1. GaAl6PAs6 (space group Cm): AM05 volume 22.9 Å³ per atom
2. gamma-Ni: DFT-PBE bulk modulus 206 GPa; vs observed: bulk modulus = 190 GPa (polycrystal, 300 K)
3. Lu2RuFeSi2 (space group No. 115): DFT-PBEsol density 9.115 g/cm³, mean distance to the nearest neighbour 2.524 Å, lattice constant a 4.047 Å, lattice constant c 6.263 Å, mean distance from the Lu site to its 10 nearest neighbours 2.946 Å
4. Na2SrGeS4 (space group I-42m), +3% uniaxial strain along [001]: DFT (r2SCAN) mean transverse strain -0.848 %
5. ordered W0.25Mo0.75Ru3 (space group No. 25): DFT-PBEsol volume 13.8 Å³ per atom
6. ordered Zr0.5Hf0.5O2 (space group No. 119), (001) plane strained biaxially by +1.5%: optB88-vdW electron effective mass 0.63 electron masses
7. TaTiN2 (space group No. 174): LDA (VWN) density of states within about 0.4 eV of the Fermi level 0.357 states/eV per atom
8. K4P3I3 (space group No. 8): DFT-PBE formation energy -0.80 eV per atom
9. ZrMoN2 (space group No. 123): PET-OMat-S (machine-learned potential) bulk modulus 271 GPa
10. CdFeTe2 (space group No. 115), (001) plane strained biaxially by +2%: MACE-MPA-0 (machine-learned potential) energy relative to the unstrained cell 3.463 meV/atom, mean in-plane stress, positive in tension 0.865 GPa
11. CdS (space group No. 216), at the lattice parameters of CdSe: PET-OMat-S (machine-learned potential) shear modulus (Hill average) 17.07 GPa, Young's modulus (Hill average) 42.00 GPa, elastic constant C11 41.17 GPa, elastic constant C12 18.40 GPa, elastic constant C44 22.39 GPa, Poisson's ratio (Hill average) 0.231; vs observed: unstrained CdS (P63mc): Poisson's ratio = 0.364 (isotropic average of measured elastic constants); unstrained CdS (hexagonal, P63mc): shear modulus = 15 GPa (293 K, polycrystal average from single-crystal data), Young's modulus = 42 GPa (polycrystal, 293 K)
12. PbSi2 (space group No. 8), at the lattice parameters of SnSi2: DFT-PBE mean distance to the nearest neighbour 2.429 Å, mean distance from the Pb site to its 4 nearest neighbours 2.738 Å
13. PtPd3Si4 (space group No. 99): PET-OMat-S (machine-learned potential) lowest optical phonon at the zone centre (negative if imaginary) 69.84 cm⁻¹
14. ordered W0.5Mo0.5 (space group No. 67), (001) plane strained biaxially by -1.6%: DFT (LDA) density of states within about 0.2 eV of the Fermi level 0.549 states/eV per atom, mean in-plane stress, positive in tension -9.253 GPa
15. Sb2Se2Te, sheet, +2.25% uniaxial strain in its plane, at right angles to a shortest lattice vector, other dimensions held: HSE06@PBE calculated smallest direct gap 1.414 eV
16. ReTe2 (space group No. 205), (110) plane strained biaxially by +0.8%: DFT-PBE density of states within about 0.4 eV of the Fermi level 0.926 states/eV per atom, spin polarisation near the Fermi level -35.32 %, largest spin moment on one atom 0.546 μB, energy relative to the unstrained cell 1.912 meV/atom, mean in-plane stress, positive in tension 1.649 GPa
17. ZrGeO4 (space group No. 115): DFT-PBEsol calculated smallest direct gap 0.897 eV
18. Ca3InNiO6 (space group No. 167): PBE+U formation energy -2.47 eV per atom
19. TaIrAl2 (space group No. 119), at the lattice parameters of TaNiAl2: vdW-DF-C09 density of states at the Fermi level 0.537 states/eV per atom, mean Fermi velocity 3.621 10⁵ m/s
20. InAlSb2 (space group P3m1), -1.2% biaxial strain in the (0001) plane: hybrid DFT (HSE06) calculated smallest direct gap 0.786 eV
21. ordered In0.8Al0.2P0.6Sb0.4 (space group No. 8): PET-OMat-S+D3(BJ) (machine-learned potential) formation energy -0.14 eV per atom
22. wurtzite InSb (space group No. 186), (11-20) plane strained biaxially by +2%: PET-OMat-S (machine-learned potential) energy relative to the unstrained cell 6.436 meV/atom, mean in-plane stress, positive in tension 1.344 GPa
23. CdPSe3, freestanding sheet: DFT (r2SCAN) (remark: doubtful; without LO-TO splitting) highest zone-center phonon 465 cm⁻¹
24. ordered Zr0.5Ti0.5Si (space group No. 47): PET-OMAD-S (machine-learned potential) lowest optical phonon at the zone centre (negative if imaginary) 95.02 cm⁻¹
25. YZn2 (space group No. 227), at the lattice parameters of HfZn2: MACE-MPA-0 (machine-learned potential) shear modulus (Hill average) 60.46 GPa, Young's modulus (Hill average) 161.1 GPa, elastic constant C11 240.3 GPa, elastic constant C12 120.7 GPa, elastic constant C44 60.90 GPa, Poisson's ratio (Hill average) 0.333
26. HfGeTi2O8 (space group P422), at 10 GPa: DFT-PBE lattice constant a 4.915 Å, lattice constant c 4.811 Å, density 6.784 g/cm³, mean distance to the nearest neighbour 1.916 Å, shortest distance from Hf to its first shell of neighbours 2.151 Å, longest distance from Hf to its first shell of neighbours 2.151 Å
27. TaC (space group No. 216): PET-MAD-S 1.6 (machine-learned potential) (remark: without LO-TO splitting) highest zone-center phonon 639 cm⁻¹
28. HfSnO4 (space group No. 65), (001) plane strained biaxially by +3%: DFT (LDA) energy relative to the unstrained cell 23.31 meV/atom, mean in-plane stress, positive in tension 9.948 GPa
29. Hg2O (space group Pn-3m): DFT-PBEsol volume 22.7 Å³ per atom
30. spinel CoNi2S4 (space group Fd-3m), +2.4% biaxial strain in the (001) plane: DFT-PBEsol volume 14.5 Å³ per atom
31. Heusler MnFe2Si, +2.4% strain applied along the [111] axis: MACE-MPA-0 (machine-learned potential) volume 11.0 Å³ per atom; vs observed: unstrained MnFe2Si (Fm-3m): volume = 10.92 Å³/atom (diffraction)
32. InGaSe3 (space group No. 167): DFT-PBE formation energy -0.31 eV per atom